First-principles data

We ran LDA on a V_Si^{0} center (site 5 of 5) in SiC (#8) (periodic cell with 30 atoms) (remark: doubtful) and found that its density of states N(E) averaged over approximately EF ± 0.4 eV is 0.082 states/eV per atom. We ran HSE06@PBE on a freestanding sheet of Sb2Se3 (#62) (3 ML) and found that its calculated electronic band gap is 1.22 eV. In experiments on bulk Sb2Se3 (Pnma), the band gap is 1.2 eV (300 K). When the (110) surface of Pb4SnSe5 (I4/mmm) (12.1 Å film) is calculated with LDA, the E_vac − E_CBM is 3.86 eV. We ran PBE+D2 on a freestanding sheet of 3R-MoSe2 (#160) (1-layer-thick film) and found that its valence band maximum below the vacuum level is 5.30 eV. When Pb4TeSSe2(100) surface (#139) (9.2 Å thick film) is calculated with PBEsol, the surface energy per unit area is 0.27 J m⁻². We ran PBEsol on Ga4P3As (#8) and found that its lattice parameter along the a axis is 12.88 Å, its b lattice parameter is 3.884 Å, its lattice parameter c is 6.726 Å, its mass per unit volume is 4.478 g cm⁻³, its average nearest-neighbor distance is 2.362 Å and its angle β between the conventional lattice vectors a and c is 100.0 deg. We ran PBEsol on Li2SeO4 (#63) and found that its formation energy per atom is -1.48 eV/atom. In the lab, Li2SeO4 (R-3) shows a formation enthalpy of -1127.7 kJ/mol (single crystal, 298.15 K, solution calorimetry). When a neutral Zr vacancy (next to 5 C and 1 N) in Zr2CN (P4/mmm) (48-atom cell, from the pure elements) is calculated with PBE, the energy of formation is 7.07 eV. We ran PBE0@PBE on GaInN2 (#8) and found that its calculated lowest direct bandgap is 2.122 eV. In the lab, In0.5Ga0.5N (alloy, wurtzite, P63mc) shows a band gap of 1.75 eV (film, 295 K, optical absorption). When a Sb_Si center (site 7 of 8) in Si4GeC (#6) (1 of 24 replaced) is calculated with MACE-MPA-0 (machine-learned potential), the energy of substitution is -0.50 eV. When a V_Ga^{0} center in In2GaP2As (#156) (24-atom cell, μi = μi(pure element)) is calculated with SevenNet-0 (machine-learned potential), the energy of formation is 2.25 eV. When the (110) surface of AlN (Fm-3m) (15.7 Å film) is calculated with PBEsol, the valence band maximum below the vacuum level is 4.58 eV. Measurements on AlN (P63mc) find an ionisation energy of 9.5 eV (air-exposed epitaxial film, unchanged after sputter and anneal, synchrotron ARUPS). When a N_O center (site 3 of 4) in Ir3CaSrO8 (#160) (1 of 16 replaced) is calculated with PBEsol, the energy of substitution is 2.90 eV. When a Ga_Cd center in ZnCd2Cl6 (#164) (25% Ga substitution) is calculated with PBE+D3(BJ) (remark: doubtful: the moment doesn't fit the electron count, so bands are partly filled on this k-mesh), the total magnetization of the cell is 0.778 μB and the maximum spin magnetic moment on a single atom is 0.320 μB. We ran PBEsol on the (0001) surface of Ge (P63/mmc) (5.0 Å film) and found that its density of states N(E) averaged over approximately EF ± 0.2 eV is 0.318 states/eV per atom. When the (010) surface of AlGa3N4 (Cm) (6.3 Å film) is calculated with PBEsol, the valence band maximum below the vacuum level is 5.94 eV. We ran PBE on D019 SnMg3(0001) surface (13.0 Å thick film) and found that its WF is 3.28 eV. When Hg2Cd2SeTe3(11-20) surface (#156) (11.3 Å thick film) is calculated with AM05, the valence band maximum below the vacuum level is 5.20 eV. We ran LDA on the (10-10) facet of bromellite (BeO) (4.7 Å thick film) and found that its calculated lowest direct bandgap is 6.115 eV. In experiments on bulk BeO (P63mc), the band gap is 10.6 eV. We ran PBE+D3 on BiSbSeTe2 (#160) (remark: doubtful: it includes the strain energy of another functional's geometry) and found that its formation energy per atom is -0.24 eV/atom. We ran r2SCAN on a V_Nb^{0} center (site 2 of 3) in Nb5TaAs6 (#187) (36-atom cell, μi = μi(pure element)) and found that its energy of formation is 4.01 eV. When BiLiMg(110) surface (#216) (9.3 Å thick film) is calculated with PBE (remark: doubtful: the cells may differ in a second way, such as a distortion that only some of them made, so their differences needn't come from the stated change), the valence band maximum below the vacuum level is 4.09 eV. When a Li_i^{0} center in rock salt NiO (oxygen-rich, 32 atoms/cell) is calculated with PBEsol (remark: doubtful: the cells may be in different spin or electronic states, so their differences needn't come from the stated change), the energy of formation is -0.52 eV. When CoTi (#221) is calculated with r2SCAN (remark: not the ground state), the magnetic moment per atom is 0.44 μB/atom. When a (001)-oriented film of NiGe (thickness ~9 Å, Al replacing the outermost Ge atoms) is calculated with PBEsol, the WF is 4.08 eV. When zircon-type LuPO4 is calculated with TPSS, the calculated largest gap near EF is 6.165 eV and the calculated HOMO-LUMO energy gap ΔEHL is 6.165 eV. Measurements on it find an optical gap of 8.6 eV (host exciton creation energy). When Sb substituting for Si (next to 2 Ge, 3 Si and 5 W) in W3Ge2Si4 (C2/m) (1 in 12) is calculated with r²SCAN+SOC, the density of states N(E) averaged over approximately EF ± 0.4 eV is 0.178 states/eV per atom. When half-Heusler NiMnSb (F-43m) is calculated with r2SCAN, the density of states N(E) averaged over approximately EF ± 0.4 eV is 0.288 states/eV per atom, the spin polarization around the Fermi energy is 55.85 % and the maximum spin magnetic moment on a single atom is 3.948 μB. Experimentally, it has an ordered moment of 3.85 μB (for Mn, XMCD sum rules). We ran PBEsol on MgB2TiO6 (#148) and found that its elastic stiffness c13 is 80.24 GPa, its elastic stiffness c33 is 201.7 GPa, its elastic stiffness c44 is 69.82 GPa and its VRH Poisson's ratio is 0.255. We ran LDA on a V_As^{0} center (site 3 of 5) in Al2Ga3As5 (#1) (periodic cell with 30 atoms) (remark: doubtful: the moment doesn't fit the electron count, so bands are partly filled on this k-mesh) and found that its total magnetization of the cell is 0.752 μB and its maximum spin magnetic moment on a single atom is 0.171 μB. We ran PBEsol on a Sn_Al center (next to 9 Al and 3 Cu) in Al3Cu (#12) (1 of 27 replaced) and found that its density of states N(E) averaged over approximately EF ± 0.4 eV is 0.351 states/eV per atom. We ran PBEsol on AlIn2As2Sb (#156) and found that its Voigt–Reuss–Hill shear modulus is 25.34 GPa, its aggregate Young's modulus Y (VRH) is 65.87 GPa, its elastic stiffness c11 is 91.62 GPa, its elastic stiffness c12 is 38.87 GPa and its elastic stiffness c13 is 31.77 GPa.